Calculated properties

| Crystal | Symmetry | Case | measured | Functional | Calculated minimum vertical band gap [eV] |
|---|---|---|---|---|---|
| RbSrCl2Br | P4/mbm | (100) surface, 7.6 Å film | - | DFT (PBEsol) | 4.639 |
| Bi1 Lu1 O3 | Pnma, #62 | (100) slab, 12.2 Å film | - | HISS+SOC | 3.719 |
| Pb2 Se1 Te1 | Pmn2$_1$, #31 | - | PbSe0.5Te0.5 (alloy, Fm-3m): band gap = 0.3 eV (300 K, optical gap) | HSEsol | 0.921 |
| PbVAsO6 | P312 | - | - | DFT (r2SCAN) | 0.599 |
| Ge1 Mg2 O8 Sn2 | C2/m, #12 | - | - | DFT-LDA | 2.423 |
| orthorhombic BeSiN2 | Pna21 | (010) surface, 5.7 Å film | - | DFT (PBEsol) | 3.930 |
| CdS | P42/mnm | (100) surface, 10.6 Å film | bulk CdS (P63mc): band gap = 2.41 eV | HISS | 2.933 |
| ZrSeHI | R3m | sheet, 1 layer | - | r²SCAN+D3(BJ) | 2.151 |